Computed values

* HfZr2Se3Te3 [P31m]: r2SCAN+D3(BJ) ρ 6.420 g/cc, average nearest-neighbor distance 2.742 Å, unit cell dimension a 6.717 Å, c-axis length 6.491 Å, average distance from Zr to its 6 nearest neighbors 2.797 Å, average distance from Hf to its 6 nearest neighbors 2.774 Å
* La3Te2O [C2/m, #12]: DFT-r2SCAN electronic density of states near the Fermi level (within about 0.4 eV) 0.472 states/eV per atom, highest Γ-point phonon frequency of the simulation cell 212.6 cm^-1
* FeNi4 [Immm], +3% biaxial strain in the (100) plane: DFT-r2SCAN magnetic moment per atom 1.18 Bohr magnetons per atom; vs observed: unstrained Fe0.2Ni0.8 (alloy, Fm-3m): saturation moment per atom 1.03 μB (magnetisation)
* Zn3Te2Cl2 [I213]: DFT-HSE06 calculated energy gap 2.52 eV
* Al6Pt4RhIr [I4/mmm, #139]: revTPSS (remark: doubtful: it includes the strain energy of another functional's geometry) E_f -0.95 eV per atom
* Ca4N2ClI [R-3m, #166], biaxially strained by +2.4% in the (11-20) plane: SevenNet-l3i5 (machine-learned potential) cell volume per atom 22.0 A^3/atom
* Ga6AsP2Sb3 [C2/m, #12], in the In6AsP2Sb3 lattice: DFT-r2SCAN electronic density of states near the Fermi level (within about 0.4 eV) 0.409 states/eV per atom
* Al2Co3Zr [P4/mmm, #123]: DFT-HSE06 cell volume per atom 12.6 A^3/atom